| Compound | Symmetry | System | observed | Functional | Remark | Result |
|---|---|---|---|---|---|---|
| Sc4Co3Al16 | P4/mmm | - | - | r2SCAN, harmonic | - | r2SCAN wavenumber of the lowest Γ-point optical phonon (negative when imaginary) 92 cm⁻¹; highest optical phonon frequency at the Gamma point calculated with r2SCAN without LO/TO splitting 388 cm⁻¹; DFT (r2SCAN) frequency of the lowest-lying period-doubling lattice mode (imaginary taken as negative) -46 cm⁻¹; frequency of the most unstable phonon mode from r2SCAN (negative, or 0 if all modes are stable) -46 cm⁻¹; r²SCAN maximum phonon frequency ω_max 388 cm⁻¹ |
| ZnGa10O16 | R3m | - | - | Boltzmann equation in the hybrid HSE06 | - | relative coherence contribution to the lattice thermal conductivity at 300 K (BTE, HSE06) 7.59 %; lattice thermal conductivity anisotropy ratio κ_max/κ_min at 300 K (BTE, HSE06) 1.03; lattice thermal conductivity along the least conductive direction at 300 K (BTE, HSE06) 12.55 W m-1 K-1; mean ratio of phonon linewidth to phonon frequency at 300 K from the Boltzmann equation with HSE06 force constants 1.71 %; HSE06 lattice thermal conductivity κ_lat at 300 K, averaged over x, y and z 12.7 W m-1 K-1 |
| rutile-type vanadium(II) fluoride | - | - | volume 12.44 Å³/atom (diffraction) | r2SCAN | - | atomic volume 12.4 Å³/atom |
| CF-type monocalcium aluminate | - | - | CaAl2O4 (P21/c): linear thermal expansion coefficient 6.8 10⁻⁶/K (273 to 1473 K) | fully quasi-harmonic phonons in HSE06 (with r2SCAN's k-mesh correction) | - | average linear thermal expansion coefficient at 300 K (HSE06, full QHA) 8.6 ×10⁻⁶ K⁻¹ |
| FeCo₇ | Fm3̄m, cubic | - | - | r2SCAN+DMFT at 600 K with a fixed double counting | - | resistivity change with the assumed scattering rate scaled by 0.1 41 %; paramagnetic-state electron thermal conductivity at 600 K from dynamical mean-field theory 49.6 W m-1 K-1 |
| ordered ScSe₀.₇₅S₀.₂₅ | R3̄m, rhombohedral | spin-orbit: if heavy | - | isotropic Eliashberg theory in r2SCAN | - | isotropic Migdal–Eliashberg critical temperature 3.0 K |
| V3Zn | Cmmm | - | - | r2SCAN | - | bulk modulus B 123 GPa |
| Rb₃MgH₅ | I4/mcm, tetragonal | - | - | r2SCAN with independent particles and HSE06's gap, where absorption reaches 1 per μm | by direct transitions alone, 0.12 eV above the indirect gap | threshold energy hν for an absorption coefficient of 1 per micron 4.16 eV |
| corundum-type Mg₄Nb₂O₉ | - | - | - | r2SCAN | - | position of the strongest Raman peak above 50 cm⁻¹ 807 cm⁻¹; absolute Raman efficiency of the dominant line at wavenumbers greater than 50 cm⁻¹ 194.5 10⁻⁹ per cm and steradian; combined scattering efficiency of all Raman peaks above 50 cm⁻¹ (longitudinal optical phonons omitted) 493.9 10⁻⁹ per cm and steradian; area of the dominant Raman line normalised to that of the whole spectrum 39 %; highest zone-centre vibrational wavenumber excluding the longitudinal-optical (LO) shift 807 cm⁻¹ |
| Y₄SbSe₃ | R3̄m, rhombohedral | spin-orbit: if heavy | - | the bands' velocities (r2SCAN, with PBEsol's spin-orbit correction) | - | unscreened free-carrier plasma energy (r2SCAN meta-GGA, any SOC correction included) 4.51 eV |
| Ca₅MnO₆ | C2/m, monoclinic | - | - | r2SCAN+U | - | computed lowest direct bandgap 3.46 eV |
| TaMo2B2 | P4/mbm | (201) surface | - | r2SCAN | - | E_vac − EF 4.53 eV |
| ScMoB4 | Immm | - | - | r2SCAN | - | net magnetic moment μ 0.00 μB/atom |
| Er2Ni2Sn | P4/mbm | (211) surface, no spin | - | r2SCAN | - | E_vac − EF 3.72 eV |
| HgWN₂ | P6₃/mmc, hexagonal | - | - | r2SCAN | - | mean free path above which phonons carry half of the heat at 300 K (Boltzmann transport, r²SCAN) 138.4 nm; four-phonon (4ph) share of scattering among the phonons responsible for heat transport at 300 K from the Peierls–Boltzmann equation in r2SCAN 7.8 %; bulk-normalised phonon thermal conductivity κph/κph,bulk at grain size d = 50 nm and T = 300 K (r2SCAN) 32.2 % |
| NaPdF3 | P-1 | - | - | HSE06 | - | atomic volume 14.4 Å³/atom |